DFT results

- cubic nickel disilicide (space group #225), +1.5% axial strain in the [001] direction: r2SCAN (remark: without LO-TO splitting) highest Γ-point phonon frequency 339 cm⁻¹
- gamma-iron: PBE (remark: not the ground state) B0 210 GPa [experimental value: bulk modulus 127 GPa (fcc, zero-pressure term of linear pressure fit, synchrotron X-ray diffraction)]
- Si (space group Ia-3): GFN1-xTB (tight binding) B0 73 GPa [experimental value: bulk modulus 117 GPa (Si-III (bc8), pressure derivative fixed at 5, compression)]
- TiSSe (space group P2/m): optB88-vdW formation energy -1.48 eV/atom
- cubic perovskite lead metastannate, at a pressure of 4 GPa: revTPSS V/N 13.3 Å³/atom [experimental value: PbSnO3 (Fd-3m) at ambient pressure: volume 15.39 Å³/atom (diffraction)]
- FeF2 (space group P42/mnm): AM05 (remark: not the ground state) V/N 12.0 Å³/atom [experimental value: volume 12.17 Å³/atom (diffraction)]
- monoclinic SnGa4Se7 (space group #7), +0.5% axial strain in the [001] direction: r2SCAN strain energy Es 0.073 meV per atom, uniaxial stress σ (positive in tension) 0.259 GPa
- AuCu3-type ThSn3, -3% biaxial strain in (001), no Poisson relaxation: r2SCAN lowest Γ-point phonon frequency excluding acoustic modes (imaginary reported as negative) 77.66 cm⁻¹
- AuCuO4Br2, sheet: SevenNet-0 (machine-learned potential) formation energy -0.13 eV/atom
- RbMgCrF7 (space group Cmcm): PBE+U formation energy -3.09 eV/atom
- rhombohedral KLiTa2Se6 (space group #146): MACE-MPA-0 (machine-learned potential) (remark: without LO-TO splitting) highest Γ-point phonon frequency 266 cm⁻¹
- PbGeC2 (space group P-4m2), +1% uniaxial strain along [110]: PBE+D3 (remark: without LO-TO splitting) highest Γ-point phonon frequency 614 cm⁻¹
- rhombohedral ScFe12B6 (space group #166): PBE V/N 10.1 Å³/atom
- triclinic Zr2Br3Cl5 (space group #1), -2% isotropic strain within the (001) plane: LDA strain energy Es 2.457 meV per atom, ⟨σ∥⟩ (tension positive) -0.772 GPa
- orthorhombic Ag3In3AuSb (space group #25): PBE (remark: doubtful: the k-mesh, or the interpolation on it, may be too coarse) DOS near EF (about ±0.2 eV) 0.319 states/eV per atom
- WAs (space group P63mc): PBE DOS near EF (about ±0.2 eV) 0.961 states/eV per atom
- sphalerite (zinc sulphide), uniaxial strain ∥ [111]: +2%, transverse dimensions constant: PW91 calculated band gap 2.02 eV [experimental value: unstrained ZnS (sphalerite, F-43m): band gap 3.7 eV (0 K)]
- orthorhombic ScZrTaV (space group #25), +1.5% isotropic strain within the (001) plane: PBEsol V/N 18.8 Å³/atom
- tetragonal strontium aluminum niobate (space group #123): PBEsol formation energy -3.05 eV/atom
- titanium dibromide, atomically thin sheet: r2SCAN ionization potential 4.60 eV
- orthorhombic ferric titanate (space group #36), -1.5% axial strain in the [100] direction: PET-OMat-S (machine-learned potential) strain energy Es 1.533 meV per atom, uniaxial stress σ (positive in tension) -2.734 GPa
- tetragonal Cu2CdZnO4 (space group #123): SevenNet-l3i5 (machine-learned potential) C44 57.68 GPa, Hill-averaged Poisson ratio 0.364, isotropic aggregate VP 5.613 km/s, transverse elastic wave velocity in the polycrystal 2.595 km/s, Debye temperature (elastic) 393.5 K
- trigonal Li2F (space group #164), -0.8% axial strain in the [11-20] direction: PBE V/N 12.2 Å³/atom
- CaC2-II (space group C2/c): r²SCAN+D4 calculated band gap 2.32 eV
- β-cobalt: PBEsol lattice parameter a 3.464 Å, volumetric mass density 9.415 g/cc, avg. NN distance rNN 2.450 Å [experimental value: a = 3.544 Å (fcc, high-temperature phase), density 8.8 g/cm³ (fcc, 298 K)]
- hexagonal-diamond Ge (space group P63/mmc): GFN1-xTB (tight binding) (remark: without LO-TO splitting) highest Γ-point phonon frequency 232 cm⁻¹ [experimental value: highest zone-centre phonon 299 cm⁻¹ (4-layer polytype, powder, Raman)]
- tetragonal Hf3Nb2O10 (space group #139): PBEsol formation energy -3.14 eV/atom
- rhombohedral Ca3Pt3CdPb (space group #166): r2SCAN (remark: doubtful: it relaxed to a cell whose proportions differ from the given one's by over 8%) DOS near EF (about ±0.2 eV) 0.477 states/eV per atom, C11 60.72 GPa, C12 36.33 GPa, C13 59.36 GPa, C33 82.53 GPa, C44 32.21 GPa
- hexagonal Ge3Si3N8 (space group #174), -3% biaxial strain in (0001), no Poisson relaxation: HSE06@PBE calculated band gap 5.15 eV
- trigonal GaAl4BN6 (space group #156): SevenNet-0 (machine-learned potential) formation energy -1.09 eV/atom
- monoclinic Nb2VRe (space group #10), -1% axial strain in the [010] direction: r²SCAN+rVV10 DOS near EF (about ±0.2 eV) 0.729 states/eV per atom, average Fermi velocity 5.274 10⁵ m/s
- PbS (space group Fm-3m), on the lattice of PbSe: PET-OMat-S (machine-learned potential) isotropic shear modulus μ (Hill approximation) 22.10 GPa, aggregate Young's modulus Y (VRH) 52.84 GPa, C11 68.83 GPa, C12 8.95 GPa, C44 18.01 GPa, Hill-averaged Poisson ratio 0.195 [experimental value: unstrained PbS (Fm-3m): Young's modulus 68.95 GPa (polycrystal, PECS sintered, resonant ultrasound spectroscopy); unstrained PbS (cubic, Fm-3m): C12 29.8 GPa, Poisson's ratio 0.27 (polycrystal, 293 K); unstrained PbS (galena, Fm-3m): shear modulus 31.9 GPa (single crystal, 298 K), C11 127 GPa (single crystal, 298 K), C44 25 GPa (single crystal, 298 K)]